First-principles data

At the r²SCAN level, Ba$_3$GeO$_5$ (space group I4/mcm, #140) shows a bulk modulus K of 78 GPa.
At the r²SCAN level, Co$_2$Si$_3$ (space group P$\bar{3}$m1, #164) shows a bulk modulus K of 210 GPa.
According to r²SCAN, LiHo$_4$Al$_3$ (space group I4/mmm, #139) has a bulk modulus K of 61 GPa.
At the r2SCAN+U level, Ca2CoTeO6 (space group P21/c) shows a bulk modulus K of 147 GPa.
According to r2SCAN+rVV10, BaSrCeBiO$_6$ (space group P$\bar{1}$, #2) has a bulk modulus K of 121 GPa.
According to r²SCAN, Ca$_2$GaGeN (space group P2$_1$/m, #11) has a bulk modulus K of 61 GPa.
According to r²SCAN, Li$_6$ZnO$_4$ (space group P4$_2$/nmc, #137) has a bulk modulus K of 95 GPa.
According to r²SCAN, Hf$_2$ReZn (space group Fm$\bar{3}$m, #225) has a bulk modulus K of 170 GPa.
According to r²SCAN, V$_4$AlC$_3$ MAX phase has a bulk modulus K of 232 GPa.
According to r²SCAN, Dy$_2$Pd$_2$Ga (space group C2/c, #15) has a bulk modulus K of 101 GPa.
At the PBEsol level, CdBeS$_2$ (space group Pna2$_1$, #33) shows a bulk modulus K of 77 GPa.
At the LDA level, IrAl$_3$ (space group P6$_3$/mmc, #194) shows a bulk modulus K of 167 GPa.
At the r²SCAN level, Ti$_3$Mn (space group Fm$\bar{3}$m, #225) shows a bulk modulus K of 90 GPa.
According to r2SCAN+rVV10, In$_2$AlAsSe$_3$ (space group Cm, #8) has a bulk modulus K of 38 GPa.
At the r²SCAN level, ordered Hf$_{0.5}$Ti$_{0.5}$Ge$_2$ (space group Amm2, #38) shows a bulk modulus K of 118 GPa.
According to r²SCAN, Cr2VO6 (space group P42/mnm) has a bulk modulus K of 243 GPa.
At the r²SCAN level, AgIn$_5$Se$_8$ (space group P$\bar{4}$2m, #111) shows a bulk modulus K of 30 GPa.
At the r²SCAN level, Sc4Pt3Al16 (space group P4/mmm) shows a bulk modulus K of 109 GPa.
According to r²SCAN, Cs$_3$AuO (space group P6$_3$/mmc, #194) has a bulk modulus K of 11 GPa.
According to r²SCAN, HfNiBe$_4$ (space group P$\bar{6}$m2, #187) has a bulk modulus K of 150 GPa.
According to r2SCAN+rVV10, Cs3BiO3 (space group P213) has a bulk modulus K of 21 GPa.
According to r2SCAN+U, V$_4$Mo$_2$O$_{13}$ (space group P1, #1) has a bulk modulus K of 69 GPa.
At the r²SCAN level, ZrSnSe$_4$ (space group P$\bar{3}$m1, #164) shows a bulk modulus K of 24 GPa.
At the r²SCAN level, In$_2$Ta$_3$Cl$_9$ (space group C2/m, #12) shows a bulk modulus K of 13 GPa.
At the r2SCAN+D4 level, LiZrSb (space group P4/nmm, #129) shows a bulk modulus K of 76 GPa.
According to r²SCAN, Sr$_2$Zn$_3$In (space group Cm, #8) has a bulk modulus K of 38 GPa.
At the r²SCAN level, cristobalite-type BAsO$_4$ shows a bulk modulus K of 58 GPa. In experiments on BAsO4 (I-4), the bulk modulus is 49 GPa (powder, high-pressure X-ray diffraction).
At the r2SCAN+rVV10 level, 2H-MoTe$_2$ (space group P6$_3$/mmc, #194) shows a bulk modulus K of 40 GPa. Measurements on it find a bulk modulus of 39.4 GPa (by x-ray diffraction under pressure, on a powder).
At the r2SCAN+rVV10 level, Sc$_3$Mg$_2$Zr (space group P4/mmm, #123) shows a bulk modulus K of 58 GPa.
According to r2SCAN+rVV10, In4SnSb2Se (space group I-42m) has a bulk modulus K of 44 GPa.
At the r2SCAN+rVV10 level, BiPt$_2$Te$_3$ (space group P3m1, #156) shows a bulk modulus K of 60 GPa.
At the PBEsol level, HoFeC$_2$ (space group Amm2, #38) shows a bulk modulus K of 184 GPa.